Computed values

1. ZrV₂C₂ (Immm): PBEsol bulk resistivity at room temperature 15.2 micro-ohm cm
2. Cu₆MgAl (P6̄m2), on the lattice of Cu6ZnAl: PBEsol bulk resistivity at room temperature 4.4 micro-ohm cm
3. TiMoInC (P6₃mc): PBEsol bulk resistivity at room temperature 25.9 micro-ohm cm
4. CaPtAs (P6̄m2): PBEsol bulk resistivity at room temperature 26.2 micro-ohm cm
5. Ti₂Pt (I4/mmm): PBEsol bulk resistivity at room temperature 20.0 micro-ohm cm
6. Zr₆In₂N (Fm3̄m), on the lattice of Ti6In2N: PBEsol (remark: doubtful) bulk resistivity at room temperature 142.1 micro-ohm cm
7. TiRu₂AgAl₂ (Cmmm), on the lattice of TiRu2RhAl2: PBEsol bulk resistivity at room temperature 18.0 micro-ohm cm
8. HfSi (Cmcm): PBEsol bulk resistivity at room temperature 11.2 micro-ohm cm
9. TaHfSi (Fmmm): PBEsol bulk resistivity at room temperature 27.9 micro-ohm cm
10. LaCo₂B₂ (I4/mmm), -3% biaxial strain in the (001) plane: PBEsol bulk resistivity at room temperature 19.1 micro-ohm cm [measured: unstrained LaCo2B2 (I4/mmm): resistivity = 70 μΩ cm (polycrystal, 300 K, DC four-probe)]
11. NiAu₇ (Fm3̄m): PBEsol bulk resistivity at room temperature 4.4 micro-ohm cm
12. Mo₂RuNi (I4/mmm): PBEsol bulk resistivity at room temperature 9.4 micro-ohm cm
13. MgYCu₄ (F4̄3m): PBEsol bulk resistivity at room temperature 13.7 micro-ohm cm
14. Nb₆MoPt (Pm3̄): r2SCAN bulk resistivity at room temperature 50.3 micro-ohm cm
15. Ti₄CAs₂N (P3̄m1), on the lattice of Ti4CSb2N: r2SCAN bulk resistivity at room temperature 62.8 micro-ohm cm
16. CoNiGe2 (Pmc21): r2SCAN bulk resistivity at room temperature 34.6 micro-ohm cm
17. HfZr2TiN4 (Pmm2): r2SCAN bulk resistivity at room temperature 25.8 micro-ohm cm
18. Y₃TeS₂ (P3̄m1): r2SCAN bulk resistivity at room temperature 89.4 micro-ohm cm
19. WMo (C2/m): PBEsol bulk resistivity at room temperature 5.4 micro-ohm cm
20. Zr₄AsC₂S (P6̄m2), on the lattice of Zr4AsN2S: r2SCAN bulk resistivity at room temperature 29.5 micro-ohm cm
21. Li₂PdAl (F4̄3m): r2SCAN bulk resistivity at room temperature 7.6 micro-ohm cm
22. Ba₂AuIn₃ (Cm): PBEsol bulk resistivity at room temperature 118.1 micro-ohm cm
23. LaPtNiAl (R3m): PBEsol bulk resistivity at room temperature 17.6 micro-ohm cm
24. SrMgZn₂ (R3̄m), on the lattice of SrMgCu2: PBEsol bulk resistivity at room temperature 18.1 micro-ohm cm
25. HfPt₂Ag (I4/mmm): r2SCAN bulk resistivity at room temperature 8.4 micro-ohm cm
26. La₂Ni₃Ga (P6̄m2): PBEsol bulk resistivity at room temperature 52.6 micro-ohm cm
27. HfNb₃C₂N₂ (P3m1): r2SCAN bulk resistivity at room temperature 70.9 micro-ohm cm
28. PtGa (P63/mmc), on the lattice of PtSn: r2SCAN bulk resistivity at room temperature 18.3 micro-ohm cm
29. Zr₃NiAuCuAl₃ (P6̄): PBEsol (remark: doubtful) bulk resistivity at room temperature 95.4 micro-ohm cm
30. A15 Mo₃Al: PBEsol bulk resistivity at room temperature 19.3 micro-ohm cm [measured: resistivity = 45.9 μΩ cm (293 K)]
31. Ti2Mo2N3 (C2/m): PBEsol bulk resistivity at room temperature 81.1 micro-ohm cm
32. ZrNb₂Mo₃ (P4/mmm), on the lattice of TiNb2Mo3: PBEsol bulk resistivity at room temperature 7.2 micro-ohm cm